Within HSE06, rhombohedral ordered PbS0.5Se0.5 [#166] is found to have a theoretical band-gap energy of 0.89 eV. When PbS0.5Se0.5 (alloy, Fm-3m) is measured, the band gap is 0.33 eV (300 K). Within SevenNet-l3i5+D3(BJ) (machine-learned potential), trigonal Ga2In2Se3Te [#156] ([11-20], [0001] shear strain component = +3.6%) is found to have an E_strain of 0.629 meV/atom and a shear stress of 0.190 GPa. Within LDA, 2H-WSe2 ([1-100], [0001] shear strain component = +3%) (remark: doubtful) is found to have an electron band mass of 0.44 m_e. hexagonal intermetallic TiAl [#187] (biaxially strained by +3% in the (0001) plane) was studied in PBE, where its length of lattice vector a equals 2.966 Å, its lattice parameter c equals 4.555 Å, its density equals 3.582 g/cm3, its avg. NN distance rNN equals 2.849 Å, its minimum first-shell coordination distance d_min of Al equals 2.849 Å and its longest Al–X distance (X = first-shell neighbor) equals 2.966 Å. In the lab, unstrained TiAl (P4/mmm) shows a density of 3.9 g/cm³. Within LDA, rhombohedral CoNi3Si8 (cobalt nickel silicide) [#166] (uniaxial [100] strain of +1%) is found to have a length of lattice vector a of 3.795 Å, a lattice parameter c of 36.83 Å, a density of 5.024 g/cm3, an avg. NN distance rNN of 2.287 Å, a minimum first-shell coordination distance d_min of Si of 2.252 Å and a longest Si–X distance (X = first-shell neighbor) of 2.676 Å. Within PBE, AuInTe2 [P3m1] is found to have a volume of 35.3 Å³/atom. L12-ordered AgCu3 (biaxially strained by -1% in the (001) plane) was studied in AM05, where its electronic DOS in a window of about ±0.2 eV centered on the Fermi energy equals 0.272 states/eV per atom, its E_strain equals 0.937 meV/atom and its half-trace of the in-plane stress tensor (compression negative) equals -1.394 GPa. Within r2SCAN, rhombohedral Ta4Si3 (tantalum silicide) [#160] (remark: doubtful: it includes the strain energy of another functional's geometry) is found to have a formation energy per atom of 0.08 eV/atom. Within PBE, Ge3Si3N8 [C2] (+2.4% biaxial strain in the (010) plane, other dimensions held) is found to have a half-trace of the in-plane stress tensor (compression negative) of 10.73 GPa. CuFeV2O7 [C2] (+1.6% biaxial strain in the (010) plane) was studied in PBEsol, where its length of lattice vector a equals 6.458 Å, its lattice constant b equals 8.159 Å, its lattice parameter c equals 5.100 Å, its density equals 4.252 g/cm3, its avg. NN distance rNN equals 1.768 Å and its minimum first-shell coordination distance d_min of Fe equals 1.943 Å. orthorhombic VWN2 (vanadium tungsten nitride) [#25] was studied in PET-OMat-S (machine-learned potential), where its formation energy per atom equals -0.79 eV/atom. Within PBEsol, monoclinic YScN2 (yttrium scandium nitride) [#12] (uniaxial [100] strain of +0.8%) is found to have an E_strain of 0.793 meV/atom and a uniaxial stress σ (positive in tension) of 2.639 GPa. trigonal ordered Mg0.5Cd0.5Te [#156] was studied in PBE, where its volume equals 35.4 Å³/atom. Within r²SCAN+rVV10, monoclinic CrMo3O12 (chromium molybdenum oxide) [#6] is found to have a volume of 12.1 Å³/atom. Within r2SCAN, CsCl-type AuLu is found to have a formation energy per atom of -0.94 eV/atom. orthorhombic Sr4Tm2Fe7O15 (strontium thulium iron oxide) [#65] was studied in PBE+U, where its formation energy per atom equals -2.38 eV/atom. Within PBE+U, monoclinic Ni5ReO8 (nickel rhenium oxide) [#8] is found to have a maximum atom-resolved spin moment of 1.820 μB. AgLiTcCl6 [R3] was studied in optB88-vdW, where its formation energy per atom equals -1.09 eV/atom. Within LDA, rhombohedral CdMnTe2 (cadmium manganese telluride) [#160] (remark: not the ground state) is found to have a maximum atom-resolved spin moment of 4.707 μB and a relative energy E_rel (reference: Pmn21 structure) of -0.97 meV/atom. Mg2ZrSnO6 [Fm-3m] was studied in MACE-MPA-0 (machine-learned potential), where its volume equals 13.5 Å³/atom. Within GFN1-xTB (tight binding), monoclinic ZrSi2N4 [#6] (+2% strain along [100], no Poisson relaxation) is found to have an E_strain of 2.472 meV/atom and a uniaxial stress σ (positive in tension) of 3.346 GPa. Within PBEsol, W2MoO9 [Cmmm] (-1% biaxial strain in the (001) plane) (remark: doubtful: the gap is so narrow that the bands may be inverted) is found to have an electron band mass of 0.22 m_e. trigonal intermetallic AuCuIn2Sn4 [#164] (under biaxial strain of -2.4% in the (10-10) plane, other dimensions fixed) was studied in r2SCAN, where its avg. NN distance rNN equals 2.760 Å, its minimum first-shell coordination distance d_min of Au equals 2.803 Å and its longest Au–X distance (X = first-shell neighbor) equals 2.959 Å. monoclinic GeSi2O6 [#5] (lattice fixed to that of SnSi2O6) was studied in PBE, where its bulk modulus B equals 26 GPa.